## orthorhombic MgSO$_{4}$ [Pnma]
HSE06 results
formation energy from the elements: -2.0 eV per atom
experiment: formation enthalpy -1290 kJ/mol (powder, 298.15 K, HCl solution calorimetry by Ko and Daut)

## Sc2Ge2Te5 [P-3m1]
r2SCAN+rVV10 results
bulk modulus K: 36 GPa

## chalcopyrite CuBTe$_{2}$, interstitial H
r2SCAN+rVV10, against HSE06's band edges results
ΔE$_{form}$(H_i, q = +1) at the VBM: 1.82 eV

## Ti4C3Cl [P63/mmc]
r²SCAN results
total magnetic moment per atom: 0.0 μB/atom

## Cd5Be2O7 [C2]
G₀W₀@r2SCAN (with r2SCAN's spin-orbit coupling added) results
computed G0W0+SOC direct band gap: 2.08 eV
computed E$_{g}$,dir − E$_{g}$ (G0W0+SOC): 0.00 eV

## tetragonal barium iridium arsenide (BaIr$_{2}$As$_{2}$) [I4/mmm], (001) surface plane, another cut
r2SCAN+rVV10 results
specific surface energy: 0.9 J/m2

## monoclinic Sr$_{5}$Cu$_{12}$HgSi$_{6}$Se$_{24}$ (001) [C2]
r²SCAN results
specific surface energy: 0.2 J/m2

## monoclinic rubidium calcium vanadium oxide (RbCaVO$_{4}$) [P2$_{1}$/m]
r²SCAN results
total magnetic moment per atom: 0.0 μB/atom

## RbHf5N6 [P-6m2]
r²SCAN results
volume per atom: 13 A^3/atom

## triclinic Be$_{3}$Zn$_{5}$As$_{4}$I$_{4}$ (011) [P1], against: water
HSE06, as a correction to r2SCAN+rVV10 results
IP_HSE06: 5.75 eV
electron affinity (EA) from the HSE06 hybrid functional: 2.74 eV

## cubic ZrTc$_{2}$ intermetallic [Fd$\bar{3}$m]
r²SCAN results
mean energy for a set of vacant lattice sites: 2.47 eV

## BeSiAs2 [P-4m2]
r²SCAN results
total magnetic moment per atom: 0.0 μB/atom

## monoclinic Sc$_{4}$Zr$_{2}$Nb$_{4}$SnC$_{8}$ [P2/m]
r²SCAN results
volume per atom: 14 A^3/atom

## cubic NiRuAl$_{2}$ intermetallic [Fm$\bar{3}$m]
r²SCAN results
G: 101 GPa
Young modulus: 259 GPa

## hexagonal copper gallium aluminum oxide (Cu$_{7}$GaAl$_{6}$O$_{14}$) [P6$_{3}$/m], substitutional N on the O site
the study of a defect (r2SCAN, against HSE06's band edges, with one trapped carrier's self-interaction removed) results
E$_{f}$(defect) at E$_{F}$ = (E$_{V}$ + E$_{C}$)/2 for the most favorable chemical potentials: 3.09 eV

## hexagonal ErNiIn intermetallic [P$\bar{6}$2m], interstitial H
r²SCAN results
remark: 4f moments left out
binding energy of an extra hydrogen atom to the host lattice: 0.82 eV
relaxation volume Ω$_{rel}$ of an interstitial hydrogen atom: 2.1 Å³
change in the cell's net magnetic moment due to a single hydrogen interstitial: 0.00 μ_B

## Ca2AlNbO6 [R3], neutral O vacancy, O-rich
r²SCAN results
E$_{f}$: 6.5 eV

## tetragonal Mg$_{12}$CdZn$_{2}$TcTe$_{16}$ [I$\bar{4}$2m]
r2SCAN+rVV10 results
formation energy from the elements: -0.8 eV per atom

## AlB2-type MgB$_{2}$ (0001) [P6/mmm]
PBEsol results
vacuum work function: 3.6 eV

## CuZn2GaTe4 [P2221]
r²SCAN results
formation energy from the elements: -0.5 eV per atom

## orthorhombic actinium tin germanide (AcSnGe) [Cmcm], (111) surface plane
LDA results
specific surface energy: 0.7 J/m2

## orthorhombic FeNi$_{3}$Pt$_{2}$ intermetallic [Cmmm]
r²SCAN results
bulk modulus K: 224 GPa

## Al2VO5 [Cmcm]
r²SCAN results
maximum on-site magnetic moment: 0.75 μ_B
J$_{s}$: 0.00 T
energy change from FM to the most stable non-FM ordering: -10 meV per magnetic atom

## monoclinic magnesium molybdenum sulfide (MgMoS$_{4}$) [C2/m]
vdW-DF3-opt2 results
total magnetic moment per atom: 0.0 μB/atom

## orthorhombic ruthenium silicide (RuSi) [Pnma]
r2SCAN+rVV10 results
computed band-gap energy: 0.0 eV
experiment: RuSi (P213): band gap 0.31 eV (activated resistivity)

## Sr16Ag2Zr3Ti11O48 [P1]
r2SCANh results
computed E$_{gap}$ with SO coupling: 1.63 eV
ρ$_{calc}$: 5.36 g/cm3
energy relative to competing phases: 44 meV atom⁻¹

## cubic ordered Ga$_{0.5}$Al$_{1.5}$O$_{3}$ [Ia$\bar{3}$]
r²SCAN results
ρ$_{calc}$: 4.52 g/cm3
energy relative to competing phases: 58 meV atom⁻¹
cohesive energy of the solid: 6.00 eV per atom

## tetragonal MgPt intermetallic [P4/mmm], (110) surface plane
r²SCAN results
vacuum work function: 4.1 eV

## orthorhombic calcium titanium oxide (Ca$_{3}$Ti$_{2}$O$_{7}$) [Cmc2$_{1}$], (001) surface plane
r²SCAN results
specific surface energy: 1.1 J/m2

## orthorhombic ruthenium tantalum oxide (RuTaO$_{4}$) [Cmmm]
r²SCAN results
G: 84 GPa
Young modulus: 226 GPa

## Ca3Ga3SbSi2O14 [P321], (20-21) surface
r²SCAN results
remark: may be polar
specific surface energy: 1.4 J/m2

## monoclinic zirconium tantalum nitride (Zr$_{4}$Ta$_{4}$N$_{11}$) [C2/m]
r²SCAN results
ρ$_{calc}$: 7.83 g/cm3
energy relative to competing phases: 26 meV atom⁻¹
cohesive energy of the solid: 7.15 eV per atom
density of states at the Fermi energy: 0.05 per eV per atom